Computed values

rVV10 run on monoclinic PoTe3Cl4 (Cm) finished: Hill shear modulus = 11.48 GPa, VRH-averaged elastic modulus E = 29.25 GPa, highest zone-center phonon frequency of the computed cell = 269.3 1/cm, mixing energy relative to PoCl and TeCl in the C2/m structure = -2.299 meV/atom, VRH Poisson's ratio = 0.274
DFT (PBEsol) run on tetragonal Ta2CrRu (P4/mmm) finished: bulk modulus K = 262 GPa
MS-PBEl run on ScKS2 (R-3m) finished: volume per atom = 23.9 Å3/atom [experiment: volume = 22.76 Å³/atom (292 K, diffraction)]
DFT (PBEsol) run on orthorhombic MoSi2C3 (Imm2) finished: density of electronic states g(E) within roughly 0.2 eV on either side of the Fermi level = 0.466 states/eV per atom, Hill shear modulus = 91.62 GPa, VRH-averaged elastic modulus E = 240.8 GPa, VRH Poisson's ratio = 0.314, aggregate compressional wave velocity VP = 8.503 km/s, speed of sound (shear waves, polycrystal) = 4.425 km/s
HISS run on Pt6AuAs (Fm-3m), on the lattice of Pt6AuSb finished: calculated energy band gap = 0.00 eV
PBEsol+SOC run on Heusler FeCo2Ge (Fm-3m) finished: net spin moment = 1.38 μB/atom [experiment: saturation moment per atom = 1.48 μB (Heusler)]
HSE06+D3(BJ) run on rhombohedral Ti3S3Se2Te (R3), at p = 0.5 GPa finished: volume per atom = 19.7 Å3/atom
DFT (PBEsol) run on orthorhombic Na2Pd3O4 (Immm) finished: volume per atom = 12.1 Å3/atom
DFT (PBEsol) run on orthorhombic TaNbMo2P4 (Amm2) finished: formation energy from the elements = -0.90 eV atom⁻¹
r2SCAN+SOC run on monoclinic YSc3Al2N6 (P2/m) finished: formation energy from the elements = -1.69 eV atom⁻¹
PET-OMAD-S (machine-learned potential) run on In5N2As2Sb (R3m) finished: elastic stiffness constant C44 = 18.53 GPa, VRH Poisson's ratio = 0.350, Vickers hardness HV from an empirical formula = 3.217 GPa, aggregate compressional wave velocity VP = 3.886 km/s, speed of sound (shear waves, polycrystal) = 1.867 km/s, Debye temperature derived from elastic moduli = 217.4 K
PET-OMAD-S (machine-learned potential) run on trigonal LaScCu2Ga2 (P-3m1), at p = 3 GPa (remark: without LO-TO splitting) finished: maximum zone-center phonon frequency (no LO-TO splitting) = 227 1/cm
r2SCAN+SOC run on cubic CaYIr4 (F-43m) finished: formation energy from the elements = -0.74 eV atom⁻¹
MVS run on orthorhombic TiFe2Co2Au (Imm2), (001) in-plane biaxial strain of +2%, no out-of-plane cell relaxation (remark: doubtful) finished: density of electronic states g(E) within roughly 0.2 eV on either side of the Fermi level = 0.661 states/eV per atom, spin polarization near EF = -33.83 %, largest single-site spin moment (m_max) = 2.853 μ_B
rVV10 run on Ti2Ag (I4/mmm) finished: density of electronic states g(E) within roughly 0.2 eV on either side of the Fermi level = 0.787 states/eV per atom, average Fermi velocity = 3.096 10⁵ m/s
DFT (LDA) run on Co2Sn3Pb (Fmm2) (remark: without LO-TO splitting) finished: maximum zone-center phonon frequency (no LO-TO splitting) = 214 1/cm
DD-r2SCANH+SOC run on triclinic Ba2Ga2TaNbO10 (P-1), -1.2% (001) biaxial strain finished: calculated smallest direct gap = 5.775 eV
DFT (LDA) run on Ti4BN3 (Pm-3m) finished: volume per atom = 9.5 Å3/atom
PET-OMat-S (machine-learned potential) run on monoclinic Cd2SnHgS2Te2 (Cm) finished: volume per atom = 32.8 Å3/atom
PET-OMat-S (machine-learned potential) run on orthorhombic Ta2Nb2CN (Imm2) finished: formation energy from the elements = -0.64 eV atom⁻¹
PET-MAD-S 1.6 (machine-learned potential) run on Hg2Al (Cmmm) finished: lowest ω_opt(Γ) (< 0 if imaginary) = -76.62 1/cm
DFT (PBEsol) run on tetragonal TaAu (P4/nmm), -2.4% strain applied along the [100] axis finished: lowest ω_opt(Γ) (< 0 if imaginary) = 48.88 1/cm
hybrid DFT (HSE06) run on tetragonal CdZn3S4 (P-4m2) finished: calculated smallest direct gap = 2.827 eV [experiment: Cd0.25Zn0.75S (alloy, P63mc): band gap = 3.2 eV (film, optical absorption)]
hybrid DFT (HSE06) run on orthorhombic Ba2MgCd3Ge4 (C222) finished: volume per atom = 25.0 Å3/atom
hybrid DFT (HSE06) run on cubic Ba2RuAlO6 (Fm-3m), sheared by +4.5% between the [110] and [001] axes (remark: not the ground state) finished: calculated energy band gap = 1.86 eV
DFT (r2SCAN) run on trigonal MgZn2Se3 (P3m1) finished: formation energy from the elements = -1.04 eV atom⁻¹
r2SCAN+D3(BJ) run on cubic Sr2RuH6 (Fm-3m) finished: mean electronic dielectric constant ε∞ = 4.037, mean long-wavelength refractive index = 2.009, birefringence (ne − no) = 0.000
DFT (LDA) run on monoclinic SiC (C2/m) finished: volume per atom = 10.7 Å3/atom [experiment: SiC (R3m): volume = 10.33 Å³/atom (diffraction)]
SCAN+rVV10 run on rhombohedral CdInBiTe (R3m) finished: formation energy from the elements = -0.22 eV atom⁻¹
rev-vdW-DF2 run on rhombohedral CuYTe2 (R3m) (remark: doubtful: the gap is so narrow that the bands may be crossed or inverted) finished: calculated energy band gap = 0.11 eV [experiment: CuYTe2 (low-temperature trigonal, P-3m1): band gap = 0.6 eV (ceramic)]
PET-OMat-S (machine-learned potential) run on rhombohedral SrNiCu2 (R3m) finished: lowest ω_opt(Γ) (< 0 if imaginary) = 66.77 1/cm
DFT (LDA) run on cubic PtAlSn (F-43m) finished: volume per atom = 19.0 Å3/atom